Computed values

Formula	Space group	System	Theory	Remark	Result	lab value
SnO2	P6222	-	CHGNet 0.3.0 (machine-learned potential)	-	volume 23.0 Å³/atom	SnO2 (P42/mnm): volume 11.97 Å³/atom (diffraction)
Pt4Ni4GeSi7	Pm	-	r²SCAN	doubtful: it includes the strain energy of another functional's geometry	energy of formation -0.56 eV/atom	-
rhombohedral Al4C3	R-3m	-1.5% biaxial strain in the (0001) plane	GGA-PBEsol	-	hole mass (harmonic mean over directions) 0.758 m_e; energy relative to the unstrained cell 7.326 meV/atom; mean in-plane stress, positive in tension -7.002 GPa	-
Bi2Sb2Se3Te3	Pm	shear strain of +1.5% between the [100] and [010] directions	DFT-LDA	-	energy relative to the unstrained cell 0.662 meV/atom; shear stress 0.480 GPa	-
LiPt7	Fm-3m	-	PET-OMAD-S (machine-learned potential)	-	volume 14.5 Å³/atom	volume 14.41 Å³/atom (diffraction)
Ga2AlAs3	P3m1	+2% uniaxial deformation along [11-20], cell otherwise fixed	MACE-MPA-0 (machine-learned potential)	-	energy relative to the unstrained cell 3.547 meV/atom; uniaxial stress, positive in tension 2.351 GPa	-
Ag5Ge2	R-3m	-	MACE-MPA-0 (machine-learned potential)	-	shear modulus (Hill average) 15.22 GPa; Young's modulus (Hill average) 42.63 GPa; elastic constant C11 105.7 GPa; elastic constant C12 68.31 GPa; elastic constant C13 49.27 GPa; elastic constant C33 101.4 GPa	-
LaLuY2O6	Pm	-	DFT-LDA	-	mean electron mass 1.14 m_e	-
Mg2Zn3SeTe4	R3m	-	vdW-DF-cx	-	hole mass (harmonic mean over directions) 0.304 m_e	-
NbS2Cl2	-	sheet, on the lattice of NbS2Br2	HSE06@PBE	-	theoretical band gap 2.54 eV	-
L10 NiCu	P4/mmm	-2.4% biaxial strain in the (001) plane	DFT-LDA	-	lowest optical phonon at the zone centre (negative if imaginary) 189.1 cm⁻¹	-
NbSiO4	Cmmm	-	DFT-LDA	-	volume 9.5 Å³/atom	-
WPF	P-6m2	-	rev-vdW-DF2	-	lattice constant a 2.829 Å; lattice constant c 12.96 Å; density 8.642 g/cm³; mean distance to the nearest neighbour 2.417 Å	-
YVB4	Pmmm	-	PET-OMAD-S (machine-learned potential)	-	volume 9.7 Å³/atom	-
spinel MgGa2O4	Fd-3m	-	SevenNet-l3i5 (machine-learned potential)	-	energy of formation -2.13 eV/atom	-
TiO2	Fd-3m	at 1.5 GPa	GLLB-SC	-	mean electron mass 1.16 m_e	TiO2 (anatase, I41/amd) at ambient pressure: electron mass 1 m_e (single crystal)